Calculated properties

Q: What does DFT-LDA give for SrHOBr (P3m1)?
A: The atomic volume is 17.7 A^3/atom.

Task: estimate the optPBE-vdW result for C2HgN2 (I-42d) (at 2 GPa).
Answer: atomic volume 18.7 A^3/atom
When C2HgN2 (I-42d) at ambient pressure is measured, the volume is 20.90 Å³/atom (diffraction).

Q: What does DFT (PBEsol) give for Al₂Se₂Te (I4₁md, #109)?
A: The atomic volume is 27.9 A^3/atom.

Q: What does r2SCAN+rVV10 give for Sc2GaAl3N6 (P3m1)?
A: The atomic volume is 9.4 A^3/atom.

Q: What does MACE-MPA-0 (machine-learned potential) give for titanium nitride (Ti₃N) (R3̄c, #167)?
A: The atomic volume is 13.8 A^3/atom.

Q: What does PET-OMat-S+D3(BJ) (machine-learned potential) give for Se (C2/m) (at 3 GPa)?
A: The atomic volume is 23.5 A^3/atom.
As measured, Se (P21/c) at ambient pressure has a volume of 30.28 Å³/atom (diffraction).

Task: estimate the DFT (PBEsol) result for barium gallium aluminum selenide (BaGaAlSe₄) (P4/nbm, #125).
Answer: atomic volume 28.0 A^3/atom

Task: estimate the PET-OMat-S+D3(BJ) (machine-learned potential) result for 2H-ScCuO2 (P63/mmc) (+1% uniaxial strain along [0001]).
Answer: atomic volume 12.8 A^3/atom
As measured, unstrained ScCuO2 (P63/mmc) has a volume of 12.79 Å³/atom (250 K, diffraction).

Task: estimate the DFT (PBEsol) result for Ag₂POF₅ (Imm2, #44) (remark: doubtful).
Answer: atomic volume 16.1 A^3/atom

Task: estimate the r2SCAN+D3(BJ) result for Ti2GaB3 (Imm2).
Answer: atomic volume 10.2 A^3/atom

Q: What does DFT (PBEsol) give for aluminum nitride (AlN) (P4₂/mnm, #136)?
A: The atomic volume is 10.9 A^3/atom.
As measured, AlN (P63mc) has a volume of 10.43 Å³/atom (diffraction).

Task: estimate the vdW-DF-cx result for ZnGeP₂ (C222, #21).
Answer: atomic volume 19.9 A^3/atom
When ZnGeP2 (I-42d) is measured, the volume is 20.05 Å³/atom (diffraction).

Task: estimate the DFT (PBEsol) result for intermetallic YSc₂ (R3̄m, #166).
Answer: atomic volume 25.8 A^3/atom

Task: estimate the PET-OMat-S (machine-learned potential) result for intermetallic NiSn₃Pb (C222₁, #20).
Answer: atomic volume 25.5 A^3/atom

Task: estimate the DFT (r2SCAN) result for lutetium gallium aluminum phosphide (LuGa₄AlP₆) (P3m1, #156).
Answer: atomic volume 21.6 A^3/atom

Q: What does vdW-DF3-opt1 give for BeTe (F-43m) (+1.2% biaxial strain in the (110) plane)?
A: The atomic volume is 22.7 A^3/atom.

Q: What does rigid-ion Morse (force field) give for barium erbium oxide (Ba₂Er₂O₅) (C2/m, #12) (+1.5% biaxial strain in the (010) plane)?
A: The atomic volume is 17.3 A^3/atom.

Q: What does vdW-DF2 give for Rb₂AsOF₅ (I4mm, #107) (+1% biaxial strain in the (110) plane)?
A: The atomic volume is 18.4 A^3/atom.

Q: What does DFT (r2SCAN) give for GaAlP2 (P-4m2)?
A: The atomic volume is 20.4 A^3/atom.

Q: What does DFT-LDA give for ordered Mg₀.₅Cd₀.₅Te (I4̄2d, #122)?
A: The atomic volume is 32.6 A^3/atom.

Q: What does hybrid DFT (HSE06) give for beta-Ga2Se3 (Cc) (+0.8% biaxial strain in the (001) plane)?
A: The atomic volume is 25.8 A^3/atom.
Experimentally, unstrained Ga2Se3 (Cc) has a volume of 24.56 Å³/atom (diffraction).

Task: estimate the hybrid DFT (HSE06) result for intermetallic Ta₂CuPdAl₂ (C2/m, #12).
Answer: atomic volume 15.0 A^3/atom

Task: estimate the PET-OMat-S+D3(BJ) (machine-learned potential) result for vanadium chloride (VCl₂) (C2/m, #12) (remark: doubtful: it relaxed to a cell whose proportions differ from the given one's by over 8%).
Answer: atomic volume 20.8 A^3/atom

Q: What does DFT (r2SCAN) give for SiC (Imm2, #44) (-1.6% biaxial strain in the (100) plane)?
A: The atomic volume is 10.6 A^3/atom.
Experiment gives unstrained SiC (24-layer polytype, R3m) a volume of 10.37 Å³/atom (diffraction).

Q: What does MACE-MPA-0 (machine-learned potential) give for AlSbO₂ (C2/m, #12)?
A: The atomic volume is 12.9 A^3/atom.

Task: estimate the GAM result for hafnium zirconium titanium nitride (HfZr₂TiN₄) (Pmm2, #25).
Answer: atomic volume 11.5 A^3/atom

Task: estimate the r2SCAN+D3(BJ)-ATM result for Rb₂LiAsF₆ (Fm3̄m, #225).
Answer: atomic volume 14.4 A^3/atom

Q: What does rVV10 give for Cd₃S₂Se (Immm, #71)?
A: The atomic volume is 22.1 A^3/atom.

Q: What does PET-OMat-S+D3(BJ) (machine-learned potential) give for InAl₅AsSb₅ (P3m1, #156) (at 1.5 GPa)?
A: The atomic volume is 28.3 A^3/atom.

Q: What does HSE06+D3(BJ) give for SnSTe (P6₃mc, #186)?
A: The atomic volume is 25.3 A^3/atom.

Q: What does hybrid DFT (HSE06) give for intermetallic Zr₂Mo (P3̄m1, #164)?
A: The atomic volume is 19.9 A^3/atom.

Task: estimate the hybrid DFT (HSE06) result for intermetallic TaAl₃ (Pm3̄m, #221).
Answer: atomic volume 15.7 A^3/atom
In experiments on TaAl3 (I4/mmm), the volume is 15.75 Å³/atom (293 K, diffraction).